First-principles data

compound & space group & case & functional & result & observed \\
\hline
Al2 C1 O1 & Pmc2$_1$, orthorhombic & - & HSE06 & theoretical smallest valence-to-conduction band separation at the same k-point 3.59 eV & - \\
Mn2CoSb & F-43m & - & PBE & net spin moment 1.00 μ_B/atom & saturation moment per atom 0.98 μB (polycrystal, 5 K, SQUID) \\
SmOs2Si2 & I4/mmm & - & r²SCAN & heat of formation -0.78 eV atom⁻¹ & - \\
BaV2As2 & I4/mmm & - & PBEsol & mean atomic volume 20.4 A^3/atom & - \\
Ba1 F6 Ni2 & Fm$\bar{3}$m, cubic & - & PBE & mean atomic volume 14.6 A^3/atom & - \\
Li2 Mn1 O2 & C2, monoclinic & - & r²SCAN+rVV10 & maximum local magnetic moment 3.61 μ_B; saturation magnetisation μ_0M_s 0.00 T; E(lowest non-FM order) − E(FM) -87 meV per magnetic atom & - \\
Cl6 Cs2 Ta1 & Fm$\bar{3}$m, cubic & - & r²SCAN+rVV10 & heat of formation -2.04 eV atom⁻¹ & formation enthalpy -1711 kJ/mol (single crystal, 298 K) \\
MnFeRhP & I-4 & - & r²SCAN & ρ 7.88 g/cm^3; E$_{hull}$ (compound itself excluded from the hull) 126 meV atom⁻¹; cohesive energy per atom 4.62 eV atom⁻¹; density of states at the Fermi energy 0.51 per eV per atom & - \\
Cu2 S7 W1 & P2$_1$, monoclinic & - & r²SCAN+rVV10 & mean atomic volume 23.1 A^3/atom & - \\
alpha-GdB$_3$O$_6$ & - & - & r²SCAN & heat of formation -2.94 eV atom⁻¹ & - \\
Cl1 N1 U1 & P4/nmm, tetragonal & - & PBE & maximum local magnetic moment 1.57 μ_B; saturation magnetisation μ_0M_s 0.38 T; absolute spin polarisation at the Fermi level 100 %; E(lowest non-FM order) − E(FM) 1 meV per magnetic atom & - \\
Cs2 P2 Si1 & Ibam, orthorhombic & - & r²SCAN & mean atomic volume 33.4 A^3/atom & volume 32.66 Å³/atom (diffraction) \\
Mn2 P2 Sr1 & I4/mmm, tetragonal & transition: Néel & r²SCAN fit to orders, Monte Carlo & T_N (fit to magnetic configurations) 772 K & Mn2 P2 Sr1 (P-3m1): Néel temperature 53 K (by magnetic susceptibility, on a single crystal) \\
Al1 Ba1 Bi1 Sn1 & I4/mmm, tetragonal & - & r²SCAN & net spin moment 0.00 μ_B/atom & - \\
tavorite-type Fe(SO$_4$)F & C2/c, monoclinic & transition: Néel & r²SCAN+U fit to orders, mean field & mean-field Néel temperature T_N from energy mapping 229 K & - \\
Co1 Li1 O6 Si1 V1 & C2, monoclinic & gap: HSE06, wavelength: 589, thickness: 500 & an independent-particle absorption spectrum (r²SCAN+U, shifted to HSE06's gap) & theoretical absorption onset offset E$_{onset}$ − E$_g$ 0.06 eV; real refractive index (589 nm) 2.05; birefringence (λ = 589 nm) 0.086 & - \\